PBE+U gives FeMnS2O8 (space group Amm2, #38) (periodic 2/2 multilayer) a maximum site-projected spin moment of 4.694 Bohr magnetons.
r2SCAN predicts that hexagonal LaBr3 has a calculated bandgap energy of 3.62 eV. Experimentally, it has a band gap of 5.9 eV.
SevenNet-l3i5 (machine-learned potential) gives GaY3C (space group Pm-3m, #221) a formation energy of -0.52 eV per atom.
revTPSS predicts that AgCuIn2Se2S2 (space group C2) (1 + 1 superlattice) (remark: doubtful: it includes the strain energy of another functional's geometry) has a formation energy of -0.34 eV per atom.
MS2 predicts that Sn2Cs2IBr4Cl (space group P4/mmm, #123) (periodic 2/2 multilayer) (remark: doubtful: it includes the strain energy of another functional's geometry) has a formation energy of -1.31 eV per atom.
HSE06@PBE predicts that Ga3PAs2 (space group I-4m2, #119) has a calculated bandgap energy of 1.33 eV.
r2SCAN predicts that Li2BrCl (space group P-3m1, #164) (periodic 3/3 multilayer) has a V/N of 18.6 A^3/atom.
LDA (VWN) predicts that a 2D form of ZrSSe has a calculated direct band gap of 1.148 eV.
PET-OMat-S (machine-learned potential) predicts that Cd2Hg2S3Se (space group Pmm2) (2 + 2 superlattice) has a bulk modulus K of 49 GPa.
PET-OMat-S+D3(BJ) (machine-learned potential) predicts that a 2D form of GaTe has a formation energy of -0.24 eV per atom.
HSE06@PBE gives AlInSbP (space group Pmm2, #25) a calculated bandgap energy of 0.88 eV.
r2SCAN+D3(BJ) predicts that HfZrTaNbSe8 (space group P2/m) (1 + 1 superlattice) has an average DOS within approximately ±0.4 eV of the Fermi level of 0.411 states/eV per atom.
rev-vdW-DF2 predicts that a 2D form of GaIn2Se4 (2L, θ = 180°, Se atop In) (remark: doubtful) has a work function φ of 4.39 eV.
optB88-vdW gives PdPtGe2 (space group Pmn21, #31) an average DOS within approximately ±0.4 eV of the Fermi level of 0.307 states/eV per atom.
PBEsol gives Mn2Fe2Pt2CoNi (space group Pc) (2 + 2 superlattice) a DOS spin polarization near EF of 0.91 % and a maximum site-projected spin moment of 2.828 Bohr magnetons.
MACE-MPA-0 (machine-learned potential) gives Ru2Pt2GeSi3 (space group Pm) a V/N of 14.9 A^3/atom.
PET-OMat-S (machine-learned potential) predicts that In4Ga2Sb3As3 (space group P-4m2) (1 + 1 superlattice) has a formation energy of -0.16 eV per atom.
optB88-vdW gives a sheet of PtNiSe2 (two layers, turned 180°, Se over Ni) an average DOS within approximately ±0.2 eV of the Fermi level of 0.625 states/eV per atom.
rev-vdW-DF2 predicts that VMoTeSSe2 (space group P3m1, #156) (periodic 1/1 multilayer) has a total magnetic moment per atom of 0.14 μ_B/atom.
HSE06@PBE predicts that a 2D form of PbCl2 (bilayer, parallel stacking, Cl over Pb) has a calculated direct band gap of 4.326 eV.
PET-OMat-S (machine-learned potential) gives Zr3CN (space group R-3, #148) a V/N of 15.0 A^3/atom.
HSE06 predicts that a 2D form of ZrS2 (bilayer, parallel stacking, S over Zr) has an ionization energy of 7.02 eV.
PBE+D3(BJ) predicts that a 2D form of TiSSe has an average DOS within approximately ±0.2 eV of the Fermi level of 0.261 states/eV per atom.
GW (G0W0@PBE) gives Sn4SSe3 (space group Pm, #6) a calculated bandgap energy of 0.87 eV. In experiments on Sn4SSe3 (alloy, Pnma), the band gap is 0.99 eV (77 K).
r2SCAN+rVV10 predicts that a 2D form of WS2 (2L, θ = 180°, S atop W) has a conduction band minimum below the vacuum level of 3.99 eV.
optB86b-vdW predicts that Zn3CdSeSTe2 (space group P3m1, #156) (periodic 1/1 multilayer) has a V/N of 26.4 A^3/atom.
HSE06@PBE predicts that a 2D form of Bi2SeTe2 (bilayer, parallel stacking, Te over Te) has a calculated bandgap energy of 0.98 eV.
LDA predicts that Sn2Ge2S4Se3Te (space group P3m1, #156) (periodic 2/2 multilayer) has a V/N of 21.9 A^3/atom.
r2SCAN gives Nb2MoWS2Se6 (space group Pmm2) (1 + 1 superlattice) (remark: doubtful: it includes the strain energy of another functional's geometry) a formation energy of -0.89 eV per atom.
r2SCAN predicts that AgNaCl2 (space group P4/mmm, #123) (periodic 1/1 multilayer) has a density ρ of 3.909 g/cc, an avg. NN distance rNN of 2.773 Å, a cell parameter a of 3.931 Å, a length of lattice vector c of 5.547 Å, a mean bond length at the Ag site for 6-fold coordination of 2.777 Å and a mean bond length at the Na site for 6-fold coordination of 2.777 Å.
PBE gives TiZrSi2 (space group Pmn21, #31) an average DOS within approximately ±0.4 eV of the Fermi level of 0.367 states/eV per atom.
PBEsol predicts that AlGaAsP (space group Pc, #7) (periodic 2/2 multilayer) has a hole conductivity effective mass (directional harmonic mean) of 0.247 m₀.